Simulation summary

Calculations on beta-SrSi2 (I41/amd) with r2SCAN yield a volume of 22.8 Å³ per atom. Experimentally, it has a volume of 22.63 Å³/atom (diffraction).

With r2SCAN, we obtain for aragonite-type PrBO3 a volume of 12.0 Å³ per atom.

Calculations on Cu4Zn3Ga2 (R-3m) with r2SCAN+rVV10 yield a volume of 13.4 Å³ per atom.

Calculations on In2TeSe (P-6m2) with HSE06+D3 yield a volume of 30.8 Å³ per atom.

Calculations on tetradymite-type Sb2Te2Se with optB86b-vdW yield a volume of 30.9 Å³ per atom. Experiment gives it a volume of 30.32 Å³/atom (302 K, diffraction).

With r2SCANh, we obtain for Ga4As3P (P-43m) a volume of 21.9 Å³ per atom.

Calculations on Ga8GeSi7O28 (P1) with r2SCAN yield a volume of 11.1 Å³ per atom.

With r2SCANh, we obtain for Au8Sc7TiS16 (R-3m) a volume of 22.5 Å³ per atom.

Calculations on Hg8Cd3RuTe12 (P1) with r2SCANh yield a volume of 34.5 Å³ per atom.

With r2SCAN+rVV10, we obtain for HfPd5 (C2/m) a volume of 15.4 Å³ per atom.

With HSE06, we obtain for Mg26HgSe27 (Fm-3m) a volume of 20.6 Å³ per atom.

With r2SCAN, we obtain for Mg4TiN4 (Cmcm) a volume of 12.2 Å³ per atom.

Calculations on GdCl2 (P63/mmc) with r2SCAN+rVV10 yield a volume of 25.9 Å³ per atom.

Calculations on Nb3Rh7 (C2/m) with r2SCAN yield a volume of 14.8 Å³ per atom.

Calculations on PbCdTe2 (R-3m) with r2SCAN+rVV10 yield a volume of 30.8 Å³ per atom.

With r2SCAN, we obtain for CuAlOSe (P4/nmm) a volume of 15.4 Å³ per atom.